DFT results

LiInO2 [R-3m] | LDA | theoretical smallest direct gap 2.503 eV
Cu2GaAlSe4 [I-4, no. 82] | HSE06 | theoretical smallest direct gap 1.786 eV
CsSiS3 [P-1, no. 2], -0.75% uniaxial strain along [100] | r2SCAN | theoretical smallest direct gap 2.822 eV
BaMg2Sb2 [I4/mmm, no. 139] | sX-LDA | theoretical smallest direct gap 0.923 eV
zirconium silicate (ZrSiO4) [P4/nbm, no. 125] | r2SCAN | theoretical smallest direct gap 3.909 eV
In2GaAl3Sb6 [P3m1, no. 156] | HSE06 | theoretical smallest direct gap 0.598 eV
CsRb3Tl2In2Te4 [Pm, no. 6] | OFR2 | theoretical smallest direct gap 1.395 eV
La3LuO6 [P3m1], +1.2% uniaxial strain along [0001] | PBEsol | theoretical smallest direct gap 3.897 eV
BaMg2SbBi [P3m1, no. 156] | DD-RSH-CAM | theoretical smallest direct gap 1.498 eV
Mg2Zn2S3Se [P3m1, no. 156] | HSE06 | theoretical smallest direct gap 2.957 eV
Sr2SeF2 [I4/mmm, no. 139] | PBEsol | theoretical smallest direct gap 3.158 eV
ZrTi2Pd3Si3 [P3m1] | SCAN+rVV10 | theoretical smallest direct gap 1.448 eV
Ba5SeS3Te [Cm, no. 8] | RS-DDH | theoretical smallest direct gap 3.216 eV
barium stannate (BaSnO3) [C2/m, no. 12], on the lattice of PbSnO3 | r²SCANh+SOC | theoretical smallest direct gap 3.994 eV [expt.: unstrained BaSnO3 (cubic perovskite, Pm-3m): smallest direct gap = 3.1 eV (single crystal, optical transmission)]
Sn3S5Te [P31m, no. 157] | rVV10 | theoretical smallest direct gap 0.881 eV
Ca3Se2Te [P-3m1, no. 164], at 3 GPa | WC | theoretical smallest direct gap 2.229 eV
barium hexafluorostannate (BaSnF6) [Cmme, no. 67] | PBEsol | theoretical smallest direct gap 4.621 eV
NaYO2 [I41/amd] | vdW-DF3-opt1 | theoretical smallest direct gap 4.359 eV
magnesium orthosilicate (Mg2SiO4) [Fd-3m, no. 227], +3% uniaxial strain along [111], other dimensions held | DD-RSH-CAM | theoretical smallest direct gap 8.764 eV [expt.: unstrained Mg2SiO4 (forsterite, Pnma): band gap = 8.7 eV (300 K, normal-incidence specular reflectance)]
β-SrGeP2O8, +0.5% uniaxial strain along [010] | optB88-vdW | theoretical smallest direct gap 4.662 eV
ordered SrSe0.5Te0.5 [P4/mmm, no. 123] | LAK | theoretical smallest direct gap 2.508 eV
MgZn3Se2Te2 [P3m1], -1.2% biaxial strain in the (0001) plane | PBEsol0 | theoretical smallest direct gap 2.204 eV
YScN2 [P3m1, no. 156] | HSE06 | theoretical smallest direct gap 1.694 eV
hexagonal lithium zinc antimonide | HSE06 | theoretical smallest direct gap 1.065 eV